Simulation summary

[PET-OMAD-S (machine-learned potential)] InGa4P5 in I-4, #82: volume = 21.1 Å³ per atom
[MACE-MPA-0 (machine-learned potential)] Zn4Ag4Ge in I4/mmm, #139: volume = 16.5 Å³ per atom
[DFT (r2SCAN)] magnesium orthosilicate in P-3m1, #164, +1.2% [1-100] uniaxial strain: volume = 10.5 Å³ per atom; vs observed: unstrained Mg2SiO4 (Pnma): volume 10.37 Å³/atom (295 K, diffraction)
[DFT-PBEsol] ScInAl2N4 in P2/m, #10, at 4 gigapascals: volume = 9.9 Å³ per atom
[vdW-DF] La4RuAu in Cmmm, #65: volume = 37.1 Å³ per atom
[DFT (LDA)] Hg2SiTe4 in I-42m: volume = 32.4 Å³ per atom
[BEEF-vdW] HgBe5S3Se3 in P3m1: volume = 17.9 Å³ per atom
[MACE-MPA-0 (machine-learned potential)] Mn2PtB2 in Cmmm (remark: doubtful: it relaxed to a cell whose proportions differ from the given one's by over 8%): volume = 9.7 Å³ per atom
[PET-OMat-S (machine-learned potential)] CaPd2AsP3 in Imm2, #44: volume = 20.3 Å³ per atom
[r²SCAN+D3(BJ)] SnCl3 in R-3, #148: volume = 34.3 Å³ per atom
[DFT-PBEsol] wurtzite-derived Mg2SbN3 in Cmc2_1, #36, -1.6% [001] uniaxial strain: volume = 13.5 Å³ per atom
[optPBE-vdW] Kr in Pm-3n, at 1.5 GPa: volume = 39.8 Å³ per atom